DFT results

ScTlSe2 in R-3m / PBEsol / mean atomic volume: 24.9 Å^3/atom
ZnCuO₂ in P3m1 / LDA / mean atomic volume: 11.1 Å^3/atom
NiCoGeSi in Pmm2 / SevenNet-0 (machine-learned potential) / mean atomic volume: 12.3 Å^3/atom
ordered In₀.₂₅Al₀.₇₅As in Amm2 / CHGNet 0.3.0 (machine-learned potential) / mean atomic volume: 24.9 Å^3/atom
B₂NP in R3m / PET-OMat-S (machine-learned potential) / mean atomic volume: 8.8 Å^3/atom
PdCuInBi in P3m1 / r2SCAN / mean atomic volume: 20.6 Å^3/atom
AgAuCuIn in Pmm2, 2 + 2 superlattice / r2SCAN / mean atomic volume: 17.2 Å^3/atom
Al₂Co₄WTi in P4/mmm, superlattice with 1/1 periodicity / PBE / mean atomic volume: 12.7 Å^3/atom
HfSiO₄ in Cmmm / PBE / mean atomic volume: 10.5 Å^3/atom [experimental value: HfSiO4 (I41/amd): volume = 10.73 Å³/atom (diffraction)]
CdZnHf in Imma, superlattice with 1/1 periodicity / PET-OMat-S (machine-learned potential) / mean atomic volume: 18.9 Å^3/atom
Ni₄PtPdFe₂ in Pm, superlattice with 2/2 periodicity / MACE-MPA-0 (machine-learned potential) / mean atomic volume: 12.5 Å^3/atom
GaInAsSb in R3m / PBEsol / mean atomic volume: 28.4 Å^3/atom
Lu₂ScLaO₆ in P3m1, superlattice with 2/2 periodicity / PBE / mean atomic volume: 13.3 Å^3/atom
zincblende GaP in F4̄3m / PBEsol / mean atomic volume: 20.1 Å^3/atom [experimental value: volume = 20.24 Å³/atom (diffraction)]
Hg₂PbZnS₂Te₂ in P3m1, superlattice with 1/1 periodicity / PBE / mean atomic volume: 31.7 Å^3/atom
Ta4Si3Ge in Pmmm / PBEsol / mean atomic volume: 15.7 Å^3/atom